First-principles data

WC predicts that L12 Mn3Ge (Pm-3m) (+0.8% biaxial strain in the (111) plane) has a N(E) within ~0.2 eV of EF of 1.154 states/eV per atom, an average Fermi velocity of 1.373 10⁵ m/s, a spin polarization near the Fermi level of -57.83 % and a maximum local spin moment of 2.364 μB. When unstrained Mn3Ge (Pm-3m) is measured, the ordered moment is 0.87 μB (powder, for Mn, saturation magnetisation per Mn).
HSEsol gives TaMo2 (Fd-3m) a N(E) within ~0.2 eV of EF of 0.652 states/eV per atom.
HSE06 predicts that CsCl-type TiRu has a N(E) within ~0.2 eV of EF of 0.151 states/eV per atom and an average Fermi velocity of 8.570 10⁵ m/s.
LDA gives HfZr3Ni2Ge2Si2 (Cm) (-3% biaxial strain in the (010) plane) (remark: doubtful: the average over energy may be far from the value at the Fermi level itself, and can even change the other way) a N(E) within ~0.2 eV of EF of 0.511 states/eV per atom.